rev-vdW-DF2 run on Au₅Ag, (110) surface slab, approximately 8 Å thick, {210} in cubic notation, with platinum replacing the outermost gold finished: work function = 5.51 eV
PBE run on molybdenum ditelluride (MoTe₂), Mo_{Te}⁰ (site 1 of 2) in a sheet, 36-atom simulation cell (remark: doubtful) finished: work function = 4.36 eV
PBEsol run on ScTaMnCo (P4mm), (110) surface, 6.5 Å film (remark: doubtful) finished: work function = 4.23 eV
PBE run on indium arsenide (InAs), (001) surface slab, thickness ≈ 14 Å, P substituted for the outermost As finished: work function = 4.51 eV
WC run on IrCu (P-6m2), (11-20) surface, 4.0 Å film finished: work function = 4.52 eV
LDA run on AuCuSn2 (Imm2), (010) surface, 16.0 Å film finished: work function = 4.51 eV
PBEsol run on NiAgAl2 (R-3m), (11-20) surface, 5.6 Å film finished: work function = 4.32 eV
LDA run on AlRhCo₂(110) (Pmmm), slab thickness = 8.4 Å finished: work function = 4.96 eV
PBE run on ZrSnSe₄, Ga_{Sn} in a sheet, site fraction 1/6 finished: work function = 6.02 eV
LDA run on niobium diselenide (NbSe₂), V_{Nb}⁰ in a sheet, 36-atom simulation cell finished: work function = 5.71 eV
PBE run on PdPb₂(101) (I4/mcm), slab thickness = 6.8 Å finished: work function = 3.85 eV
PBE run on dhcp aluminum(0001), slab thickness = 16.6 Å finished: work function = 4.11 eV [experiment: Al (Fm-3m): work function = 4.2 eV (approximate)]
vdW-DF-cx run on TiRh(112̄0) (R3̄m), slab thickness = 5.9 Å finished: work function = 4.01 eV
LDA run on nickel germanide (NiGe) (R3̄m), (112̄0)-oriented surface, slab thickness = 5.6 Å finished: work function = 4.52 eV
PBE run on NiAs-type manganese telluride(101̄0), slab thickness = 14.6 Å (remark: not the ground state) finished: work function = 4.66 eV [experiment: MnTe (P63/mmc): work function = 5.14 eV (film, UPS)]
LDA run on simple cubic germanium(001), slab thickness = 16.3 Å finished: work function = 4.43 eV [experiment: Ge (diamond, Fd-3m): work function = 4.7 eV ((001) face, UPS)]
RPBE run on OsPtO₄(010) (Cmmm), slab thickness = 12.9 Å finished: work function = 6.04 eV
vdW-DF-C09 run on HfZr₂N₃(101̄0) (P3̄m1), slab thickness = 8.3 Å finished: work function = 3.37 eV
PBE run on orthorhombic manganese phosphide(100), slab thickness = 5.2 Å finished: work function = 4.84 eV
RPBE run on Ga₃NSb₂(100) (I4̄m2), slab thickness = 3.9 Å finished: work function = 4.05 eV
PBEsol run on orthorhombic chromium monoboride(001), slab thickness = 4.3 Å finished: work function = 4.75 eV [experiment: CrB (Cmcm): work function = 3.03 eV (298 K)]
PBEsol run on Au3Cd2 (C2/m), (001) surface, 4.7 Å film finished: work function = 4.31 eV
PBE run on α-MnS (Fm-3m), (001) surface, 20.4 Å film (remark: not the ground state) finished: work function = 4.09 eV
PBE run on CaCO, (100) surface slab, thickness ≈ 9 Å, Si substituted for the outermost C finished: work function = 4.08 eV
RPBE run on pyrite-type palladium diselenide(001), slab thickness = 9.2 Å finished: work function = 4.56 eV [experiment: PdSe2 (puckered pentagonal layered, Pbca): work function = 4.88 eV (film, 20 layers, Kelvin probe force microscopy)]
LDA run on VSi2, (001) film, about 10 Å thick, with Ta for the outermost V finished: work function = 4.14 eV
PBE run on NiAs-type ScTe (P63/mmc), (10-10) surface, 14.0 Å film finished: work function = 3.70 eV
r²SCAN run on L12 HfRh₃(111), slab thickness = 11.2 Å finished: work function = 4.53 eV
rev-vdW-DF2 run on W₂GeSi₃(110) (P4mm), slab thickness = 6.9 Å finished: work function = 4.58 eV
LDA run on SnO, neutral Sn vacancy in a sheet, 36-atom cell finished: work function = 5.49 eV
r²SCAN+SOC run on AuPdSn2 (P-3m1), (11-20) surface, 6.3 Å film finished: work function = 4.27 eV
LDA run on TiP-type zirconium monoarsenide(112̄0), slab thickness = 3.8 Å finished: work function = 4.82 eV